| Formula | Space group | System | Functional | Remark | Highest-frequency Γ mode without LO–TO splitting [1/cm] | measured |
|---|---|---|---|---|---|---|
| VTiSi2C4 | P3m1, #156 | at the lattice parameters of WTiSi2C4 | HSE06 | without LO-TO splitting | 819 | - |
| ilmenite-type LiNbO3 | R-3, #148 | sheared by +4.5% between the [1-100] and [11-20] axes | HISS | without LO-TO splitting | 835 | unstrained LiNbO3 (R-3): highest zone-centre phonon 738 cm⁻¹ (powder, Raman scattering) |
| LaYCu2S4 | P-3m1, #164 | -0.75% isotropic strain within the (11-20) plane | r2SCAN | without LO-TO splitting | 442 | - |
| ordered Sn0.5Ge0.5O | P4/nmm, #129 | under uniaxial strain of +2% in the [100] direction | rev-vdW-DF2 | without LO-TO splitting | 518 | - |